Compound & Symmetry & System & Theory & Remark & Result & measured \\
\hline
cristobalite-type boron orthophosphate & - & -1% [110] uniaxial strain & PBE & - & mean ε_trans 0.093 % & - \\
H4 Mg1 O4 Zn1 & C2/m, No. 12 & +1.5% [010] uniaxial strain & PBE+D3(BJ) & - & longest Zn bond length in the first coordination shell 2.143 angstrom; mean ε_trans -0.370 % & - \\
H2 O3 Te1 & P1, No. 1 & at 10 gigapascals & PBEsol & - & hole effective mass mh* harmonically averaged over directions 1.686 mₑ & - \\
Al1 Co2 W1 & Fm3̄m, No. 225 & (111)-layered antiferromagnetic order & PBE & - & magnetic moment per atom 0.0 Bohr magnetons per atom & - \\
Ba1 Mo1 O8 P2 & C2/m, No. 12 & - & PBEsol & doubtful & density of states within about 0.4 eV of the Fermi energy 0.244 states/eV per atom; spin polarisation of the electronic states near the Fermi level 99.19 % & - \\
Ga1 In1 Se2 & P6̄m2, No. 187 & - & PBE0 & - & calculated energy band gap 2.0 eV & - \\
Cd1 Fe1 O1 S1 & R3m, No. 160 & -1% [0001] uniaxial strain & PBEsol & - & V/N 14 Å³ per atom & - \\
In1 Pt1 Sn1 & P4/mmm, No. 123 & - & PET-OMat-S (machine-learned potential) & - & polycrystalline shear modulus in the Voigt-Reuss-Hill approximation 21.66 GPa; modulus of elasticity (Hill average) 60.07 GPa; frequency of the highest optical mode at Γ in the computed cell 157.0 cm^-1; E − E(Pmmn ordering) 6.059 meV/atom; Poisson's ratio (Voigt–Reuss–Hill average) 0.386; longitudinal sound velocity vl (polycrystalline) 3.362 km s⁻¹ & - \\
zinc-blende SnGe & - & - & PET-MAD-S 1.6 (machine-learned potential) & - & polycrystalline shear modulus in the Voigt-Reuss-Hill approximation 20.51 GPa; modulus of elasticity (Hill average) 54.05 GPa; c11 67.65 GPa; c12 40.28 GPa; c44 26.91 GPa & - \\
O8 Si3 Sn1 & C2/m, No. 12 & +2% [010] uniaxial strain & PBE & - & longest Sn bond length in the first coordination shell 2.058 angstrom; mean ε_trans -0.661 % & - \\
Pb1 Se3 Sn1 & - & two-dimensional crystal, εyy = +2.4%, other strain components zero, y in-plane and ⊥ shortest lattice vector & r²SCAN+rVV10 & - & density of states within about 0.2 eV of the Fermi energy 0.343 states/eV per atom & - \\
Ag1 Ga1 Se1 Te1 & P3m1, No. 156 & -0.8% [0001] uniaxial strain & PBEsol & doubtful & ΔE vs. the undeformed cell 0.169 meV/atom & - \\
Li2Sn2C3 & R3m & - & PBE & - & density of states within about 0.2 eV of the Fermi energy 0.323 states/eV per atom & - \\
La1 O7 Sc1 Si2 & C2, No. 5 & - & PBEsol & - & electron band mass 2.15 mₑ & - \\
copper & Fm3̄m, No. 225 & - & PBE & - & density of states within about 0.2 eV of the Fermi energy 0.301 states/eV per atom; average Fermi velocity 11.09 10⁵ m/s; polycrystalline shear modulus in the Voigt-Reuss-Hill approximation 47.84 GPa; modulus of elasticity (Hill average) 128.2 GPa; c11 167.0 GPa; c12 117.4 GPa & shear modulus 45 GPa (approximate), Young's modulus 130 GPa (fcc), C11 168.4 GPa (single crystal, 300 K), C12 121.4 GPa (fcc) \\
dipotassium peroxide & P6̄2m, No. 189 & - & HSE06@PBE & - & calculated direct gap Eg,dir 4.015 eV & - \\
Al2 O5 Zr1 & Cmcm, No. 63 & - & PET-OMat-S (machine-learned potential) & - & V/N 11 Å³ per atom & - \\
As1 I2 Sr2 Tl1 & P6̄m2, No. 187 & - & PBE & - & polycrystalline shear modulus in the Voigt-Reuss-Hill approximation 11.83 GPa; modulus of elasticity (Hill average) 30.23 GPa; c11 37.57 GPa; c12 17.09 GPa; c13 12.44 GPa & - \\
Pb2ScTaO6 & Amm2 & - & RPBE & - & calculated energy band gap 2.9 eV & - \\
hafnium zirconate & - & two-dimensional crystal & PBEsol & - & calculated energy band gap 4.5 eV & - \\
Sb4S3SeTe2 & - & sheet, +4% uniaxial strain along a shortest lattice vector & HSE06 & - & calculated energy band gap 0.9 eV & - \\
WMoSe3Te & - & sheet & PBEsol & doubtful & ionization potential (IP) 5.3 eV & - \\
wurtzite gallium monophosphide & - & - & r2SCAN & - & polycrystalline shear modulus in the Voigt-Reuss-Hill approximation 56.06 GPa; modulus of elasticity (Hill average) 138.1 GPa; c11 168.8 GPa; c12 55.62 GPa; c13 34.56 GPa & GaP (F-43m): shear modulus 56.5 GPa, Young's modulus 139 GPa (polycrystal, 298 K) \\
PtS2 & - & sheet & HSEsol & - & electron affinity 4.5 eV & - \\